| formula | symmetry | case | theory | remark | result | measured |
|---|---|---|---|---|---|---|
| TlAl2CAs | P4mm | +3% biaxial strain in the (001) plane, other dimensions held | DFT (PBEsol) | - | mean distance to the nearest neighbour 2.306 Å; shortest distance from As to its first shell of neighbours 2.526 Å; longest distance from As to its first shell of neighbours 2.526 Å | - |
| 1T-platinum(IV) selenide | - | - | r²SCAN+rVV10 | doubtful: it relaxed to a cell whose proportions differ from the given one's by over 8% | volume 21.2 Å³/atom | volume 20.18 Å³/atom (diffraction) |
| NiNaF3 | Pm-3m | - | MACE-MPA-0 (machine-learned potential) | without LO-TO splitting | top optical phonon 485 cm-1 | - |
| Cd4SSe3 | Cm | - | DFT (PBE) | - | computed band gap 0.75 eV | - |
| ZrTaC | P3m1 | - | SevenNet-l3i5 (machine-learned potential) | - | lowest optical phonon at the zone centre (negative if imaginary) 136.6 cm⁻¹ | - |
| BaPd2P2 | P4/mmm | at 2 GPa | DFT (r2SCAN) | - | volume 20.5 Å³/atom | - |
| B2 cobalt monoaluminide | Pm-3m | +1% biaxial strain in the (110) plane | DFT (PBE) | - | volume 11.8 Å³/atom | - |
| ScInSi2O7 | C2 | - | SevenNet-0 (machine-learned potential) | - | lowest optical phonon at the zone centre (negative if imaginary) 119.5 cm⁻¹ | - |
| CuSbSe2 | R3m | at 2 GPa | RPBE | - | density of states within about 0.2 eV of the Fermi level 0.456 states/eV per atom; mean Fermi velocity 3.990 10⁵ m/s | - |
| orthorhombic dibarium silicate | - | at 3 GPa | r²SCAN+D3(BJ) | - | mean electron mass 0.66 m_e | - |
| Mg2HgZnO4 | P4/mmm | +1% biaxial strain in the (100) plane | DFT (PBEsol) | - | volume 11.2 Å³/atom | - |
| SmFe4Co5Ge4 | I4/mcm | - | DFT (PBE) | - | lattice constant a 7.901 Å; lattice constant c 11.83 Å | - |
| ScAl3O6 | R3 | - | SevenNet-l3i5+D3(BJ) (machine-learned potential) | - | volume 9.3 Å³/atom | - |
| wurtzite AlAs | P63mc | -3% biaxial strain in the (10-10) plane | AM05 | - | volume 22.4 Å³/atom | unstrained AlAs (F-43m): volume 22.67 Å³/atom (diffraction) |
| Ti2Si3C5 | P3m1 | +1.6% uniaxial strain along [1-100] | DFT (LDA) | - | computed band gap 0.97 eV | - |
| Ca3Mn4Ge4 | I-43m | - | DFT (PBE) | - | energy of formation -0.33 eV/atom | - |
| vanadium(IV) oxide(B) | - | -3% uniaxial strain along [100], other dimensions held | vdW-DF-cx | - | density of states within about 0.4 eV of the Fermi level 0.409 states/eV per atom; spin polarisation near the Fermi level 77.59 %; largest spin moment on one atom 1.089 μB | - |
| hexagonal erbium disilicide | - | - | r²SCAN+D4 | - | computed band gap 0.00 eV | - |
| NbReS2Se2 | P-6m2 | - | r²SCAN+D3(BJ) | - | volume 19.9 Å³/atom | - |
| TiTaC | R3m | - | RPBE | - | density of states within about 0.2 eV of the Fermi level 0.706 states/eV per atom; mean Fermi velocity 3.461 10⁵ m/s | - |
| MnVO2F2 | Ama2 | - | PBE+U | - | largest spin moment on one atom 4.580 μB | - |
| AuCd3 | Pm-3m | +0.8% biaxial strain in the (001) plane | MACE-MPA-0 (machine-learned potential) | - | volume 20.5 Å³/atom | unstrained AuCd3 (P63cm): volume 20.38 Å³/atom (diffraction) |
| GeSi3O8 | Pmmm | - | PW91 | - | volume 8.6 Å³/atom | - |
| In2NAs | P3m1 | +1% biaxial strain in the (0001) plane | PBE+D3 | - | density of states within about 0.2 eV of the Fermi level 0.199 states/eV per atom; mean Fermi velocity 3.481 10⁵ m/s; energy relative to the unstrained cell 1.643 meV/atom; mean in-plane stress, positive in tension 1.174 GPa | - |